Gd2Zr2O7 (Fd-3m): theory against experiment

Young's modulus: expt.: 205 GPa (powder); 236 GPa (ultrasonic pulse-echo) | calculated: r²SCAN 242 GPa
Shear modulus: expt.: 92 GPa (ultrasonic pulse-echo); 80 GPa (powder) | calculated: r²SCAN 95 GPa
Lattice constant a: expt.: 10.503 Å (pyrochlore, powder XRD); 10.523 Å (pyrochlore) | calculated: PBE+U 10.64 Å; PBEsol 10.51 Å